First-principles data

compound	symmetry	case	theory	remark	result	measured
Sn₂CGe	R3m, #160	(112̄0) surface plane, 7.8 Å slab	GGA-PBE	-	electron affinity 4.05 eV	-
AlGaP₂	P4̄m2, #115	-	PET-MAD-S 1.6 (machine-learned potential)	-	mean atomic volume 20.4 Å^3/atom	-
H4MgCdO4	C2/m	sheet, 1 layer	PBEsol+D3(BJ)	-	electron band mass 0.46 m_0	-
Pb₆S₅Se	P3̄m1, #164	(101̄0) surface plane, 11.1 Å slab	PET-OMAD-S (machine-learned potential)	-	surface energy per unit area 0.47 J/m2	-
Co5Pt	P2/m	-	MEAM (force field)	-	bulk modulus B 211 GPa	-
Sn₄GeSeTe₄	R3m, #160	(112̄0) surface plane, 8.7 Å slab	HSE	-	calculated lowest direct band-gap energy E_dir 1.238 eV	-
CdCl₂	P4̄m2, #115	two-dimensional (2D) nanosheet, 1L	PBE+D3(BJ)	doubtful	hole effective mass (harmonic mean over directions) 1.721 m_0	-
YOI	P4/nmm, #129	two-dimensional (2D) nanosheet, 3 layers thick	GGA-PBEsol	-	calculated band gap 3.38 eV	-
Ta₂Mo₂S₅Te₃	Cm, #8	-	PBE+D3(BJ)	-	a-axis lattice constant 26.36 Å; cell length b 3.263 Å; c-axis length 5.802 Å; angle β between the conventional lattice vectors a and c 102.2 °	-
NbMo₅	-	film with its surfaces parallel to the (100) planes, ~8 Å thick ({111} of the parent cubic lattice)	GGA-PBE	-	a-axis lattice constant 4.495 Å; cell length b 7.814 Å; average nearest-neighbor distance 2.588 Å; thickness between the outermost atoms 6.819 Å	-
wurtzite GaP	-	-	GGA-PBE	-	a-axis lattice constant 3.880 Å; c-axis length 6.394 Å; mass density 4.012 g/cc; average nearest-neighbor distance 2.381 Å; minimum atomic pair distance r_min 2.381 Å	GaP (P63mc): a = 3.842, c = 6.335 Å (nanostructure, synchrotron X-ray diffraction); GaP (zincblende, F-43m): density = 4.13 g/cm³ (300 K)
SnGe2Si3C6	P-62m	-	DFT-LDA	-	electron band mass 0.37 m_0	-
GeSi₂C₂Sn	Cm, #8	(010) surface plane, 6.9 Å slab	r²SCAN	-	valence band maximum below the vacuum level 4.94 eV	-
Cr	Im-3m	(110) surface, 16.1 Å film	GGA-PBE	doubtful	electron work function 4.83 eV	Cr (Im-3m): work function = 4.6 eV (average value)
BiSb₃S₂Te₄	Cm, #8	(010) surface plane, 4.2 Å slab	HSE03	-	calculated band gap 1.53 eV	-
PtCuAl₄	I422, #97	neutral Al_Pt defect, pure-element reservoirs, 24-atom supercell	GGA-PBEsol	doubtful: it includes the strain energy of another functional's geometry	ΔEf 2.38 eV	-
MgSnAs₂	R3m, #160	(112̄0) surface plane, 4.3 Å slab	GGA-PBEsol	-	valence band maximum below the vacuum level 5.42 eV	-
Sr₂HfTiO₆	I4/m, #87	-	SevenNet-l3i5 (machine-learned potential)	-	mean atomic volume 13.1 Å^3/atom	-
CdHgZnTe₃	Imm2, #44	(010) surface plane, 4.6 Å slab	DFT-LDA	-	electron affinity 3.98 eV	-
KYC4	C2/m	-	GGA-PBE	-	minimum atomic pair distance r_min 1.261 Å	-
Y₂Al₂GeSi	C2/m, #12	-	GGA-PBE	-	electronic density of states near the Fermi level (within about 0.4 eV) 0.315 states/eV per atom	-
Pd₃P₂S₈	P3̄m1, #164	two-dimensional (2D) nanosheet, 3 layers thick	HSE06@PBE	-	calculated lowest direct band-gap energy E_dir 2.806 eV	-
rock-salt LaTe	-	(110) surface plane, 9.0 Å slab	r²SCAN	-	surface energy per unit area 0.77 J/m2	-
NbMo2CrN4	P-6m2	-	GGA-PBE	-	electronic density of states near the Fermi level (within about 0.4 eV) 0.470 states/eV per atom	-